Calculations on AlB2PAs2 in Imm2 with r2SCAN meta-GGA (remark: without LO-TO splitting) yield a highest-frequency Γ mode without LO–TO splitting of 703 1/cm.
With r2SCAN meta-GGA, we obtain for RbHI2 in I4/mcm (remark: without LO-TO splitting) a highest-frequency Γ mode without LO–TO splitting of 756 1/cm.
With DFT (PBEsol), we obtain for monoclinic Li2CaI4 in C2/m (remark: without LO-TO splitting) a highest-frequency Γ mode without LO–TO splitting of 318 1/cm.
With HSE06 hybrid DFT, we obtain for Co4HfNbSi4 in Cmmm (remark: without LO-TO splitting) a highest-frequency Γ mode without LO–TO splitting of 543 1/cm.
With HSE06 hybrid DFT, we obtain for BaMgPd2Zn2 in P-3m1 (-0.5% biaxial strain in the (11-20) plane) (remark: without LO-TO splitting) a highest-frequency Γ mode without LO–TO splitting of 234 1/cm.
Calculations on anti-CdCl2-type Y2C (applied [11-20]–[1-100] shear of +3%) with HSE06 hybrid DFT (remark: without LO-TO splitting) yield a highest-frequency Γ mode without LO–TO splitting of 405 1/cm.
Calculations on tetragonal LiAlI4 in I-4 (-1% biaxial strain parallel to (100)) with HSE06 hybrid DFT (remark: without LO-TO splitting) yield a highest-frequency Γ mode without LO–TO splitting of 341 1/cm.
When Co2MnGa (Fm-3m) is measured, the highest zone-centre phonon is 260 cm⁻¹ (film, room-temperature infrared reflectance and transmittance). Calculations on Heusler Co2MnGa in Fm-3m (uniaxial [110] strain of +0.8%) with r2SCAN meta-GGA (remark: without LO-TO splitting) yield a highest-frequency Γ mode without LO–TO splitting of 278 1/cm.
With r2SCAN meta-GGA, we obtain for CuAgIn2Se2Te2 in P1 (+2.25% shear strain between [010] and [100]) (remark: without LO-TO splitting) a highest-frequency Γ mode without LO–TO splitting of 199 1/cm.
Calculations on hexagonal TiMoTe4 in P-6m2 with r2SCAN+rVV10 (remark: without LO-TO splitting) yield a highest-frequency Γ mode without LO–TO splitting of 293 1/cm.
With rVV10, we obtain for trigonal VZrPtS6 in P3m1 (remark: without LO-TO splitting) a highest-frequency Γ mode without LO–TO splitting of 349 1/cm.
With HSE06 hybrid DFT, we obtain for cubic MgHfRuRh in F-43m (remark: without LO-TO splitting) a highest-frequency Γ mode without LO–TO splitting of 305 1/cm.
Calculations on orthorhombic HfZrNiSi3 in Amm2 with HSE06 hybrid DFT (remark: without LO-TO splitting) yield a highest-frequency Γ mode without LO–TO splitting of 383 1/cm.
Experimentally, unstrained MgO (rocksalt, Fm-3m) has a highest zone-centre phonon of 396.5 cm⁻¹ (single crystal, 295 K, infrared reflectance). With DFT (PBEsol), we obtain for MgO (applied [001]–[110] shear of +4.5%) (remark: without LO-TO splitting) a highest-frequency Γ mode without LO–TO splitting of 389 1/cm.
Calculations on rhombohedral Ga3Al2P2Sb3 in R3m (in the Ga3Al2As2Sb3 lattice) with DFT (PBEsol) (remark: without LO-TO splitting) yield a highest-frequency Γ mode without LO–TO splitting of 396 1/cm.
Calculations on InGaN2 in P3m1 (-3% uniaxial strain along [0001], other dimensions held) with PET-OMAD-S (machine-learned potential) (remark: without LO-TO splitting) yield a highest-frequency Γ mode without LO–TO splitting of 671 1/cm.